Simulation summary

We ran PET-MAD-S 1.6+D3(BJ) (machine-learned potential) on ordered W0.5Mo0.5S0.5SeTe0.5 (space group P3m1) ((0001)-plane biaxial strain: +1%) and found that its mean atomic volume is 21.4 Å3/atom. We ran r2SCAN on BiSc5Se4 (space group Immm) ((001)-plane biaxial strain: -1%) and found that its mean atomic volume is 21.5 Å3/atom. We ran PBEsol on Co2C (space group Pnnm) and found that its mean atomic volume is 8.9 Å3/atom. In experiments on it, the volume is 9.38 Å³/atom (diffraction). When FeB (space group P-6m2) (under uniaxial strain of -0.75% in the [1-100] direction) is calculated with r2SCAN, the mean atomic volume is 8.0 Å3/atom. Experiment gives unstrained FeB (Pnma) a volume of 8.23 Å³/atom (300 K, diffraction). We ran r2SCAN on Al3B2Sb5 (space group I-4m2) and found that its mean atomic volume is 24.7 Å3/atom. When Ga2In4PtLa (space group P4/mmm) ((001)-plane biaxial strain: -1.5%) is calculated with r2SCAN, the mean atomic volume is 22.5 Å3/atom. When Al8C2S7O (space group Cm) ((010)-plane biaxial strain: +1.5%) is calculated with HSE06, the mean atomic volume is 19.0 Å3/atom. We ran optPBE-vdW on Al2Ba3GeSi (space group Imm2) and found that its mean atomic volume is 32.0 Å3/atom. We ran PBEsol on Ni2CuCo3 (space group P3m1) and found that its mean atomic volume is 10.5 Å3/atom. When AgAuTi (space group I4mm) is calculated with TM, the mean atomic volume is 16.6 Å3/atom. When TaB3 (space group R-3m) is calculated with TM, the mean atomic volume is 8.8 Å3/atom. When InHgPdPt (space group Pmmm) is calculated with PET-OMAD-S (machine-learned potential), the mean atomic volume is 17.1 Å3/atom. When beta-O is calculated with SevenNet-0+D3(BJ) (machine-learned potential) (remark: doubtful: it relaxed to a cell whose proportions differ from the given one's by over 8%), the mean atomic volume is 19.4 Å3/atom. When Al6C3N2 (space group R-3m) (under uniaxial strain of -1% in the [1-100] direction) is calculated with MACE-MPA-0 (machine-learned potential), the mean atomic volume is 11.5 Å3/atom. Experiment gives unstrained Al6C3N2 (R-3m) a volume of 11.08 Å³/atom (diffraction). When Ga2Cd (space group I4/mmm) is calculated with PBEsol, the mean atomic volume is 19.0 Å3/atom. We ran PBEsol on Co2ZrMg (space group Fm-3m) ((110)-plane biaxial strain: +1.5%) and found that its mean atomic volume is 14.4 Å3/atom.